LuCr6Ge6 (P6/mmm): calculated and measured properties

Lattice constant a: calculated: GGA-PBE 5.086 Å | expt.: 5.151 Å (single crystal, 295 K, single-crystal X-ray diffraction)
Lattice constant c: calculated: GGA-PBE 8.293 Å | expt.: 8.265 Å (single crystal, 295 K, single-crystal X-ray diffraction)